Computed values

- t-selenium, +1.5% biaxial strain in the (0001) plane: r2SCAN+rVV10 volume 27 Å³ per atom [experiment: unstrained Se (P3121): volume = 26.10 Å³/atom (diffraction)]
- As1 Ga1 Te2 in R-3m: MS2 calculated band gap 0.0 eV
- Ni1 Pt1 in P4/mmm, on the lattice of RuPt: GGA-PBEsol (remark: without LO-TO splitting) highest zone-center phonon frequency 179 cm⁻¹
- Ag2PSe4 in I-42m: MS1 (remark: doubtful: it includes the strain energy of another functional's geometry) formation energy 0.0 eV per atom
- cesium auride in Fm-3m: SevenNet-0 (machine-learned potential) volume 53 Å³ per atom [experiment: CsAu (Pm-3m): volume = 38.60 Å³/atom (293 K, diffraction)]
- Al3 Rh1 Ru4 Ti2 in P4mm: r2SCAN+rVV10 volume 14 Å³ per atom
- Ba4AuGa in P4/mmm: GGA-PBEsol formation energy -0.4 eV per atom
- Br1 Hg1 I2 in P1: r2SCAN+D3(BJ) highest zone-centre vibration of the computed cell 230.4 cm⁻¹
- α-germanium monotelluride in R3m, +1% uniaxial strain along [1-100]: r²SCAN energy relative to the unstrained cell 0.557 meV/atom, uniaxial stress, positive in tension 0.629 GPa
- Cd1 Cu1 Mg2 S4 in R3m: SG4 volume 17 Å³ per atom
- Ca1 Cu2 S1 Se3 Sn1 in Cm: r2SCAN+rVV10 hole mass (harmonic mean over directions) 0.732 m_e
- Cu1 La1 Zn2 in R3m, on the lattice of LaPtZn2: vdW-DF-C09 calculated band gap 0.0 eV
- B1 C1 Sc6 Sn2 in Fm-3m: DFT-LDA formation energy -0.8 eV per atom
- Ga2 N2 Ti5 Zr1 in Amm2: GGA-PBEsol density of states within about 0.2 eV of the Fermi level 0.607 states/eV per atom, shear modulus (Hill average) 109.2 GPa, Young's modulus (Hill average) 267.6 GPa, Poisson's ratio (Hill average) 0.226, longitudinal speed of sound in a polycrystal 7.183 km/s, transverse speed of sound in a polycrystal 4.276 km/s
- Ga1 Hf1 Ni1 Pt1 in P-6m2: r2SCAN+SOC calculated band gap 0.0 eV
- Cd4 Mg1 S1 Se4 in Imm2: HSE (remark: doubtful: it includes the strain energy of another functional's geometry) formation energy -0.9 eV per atom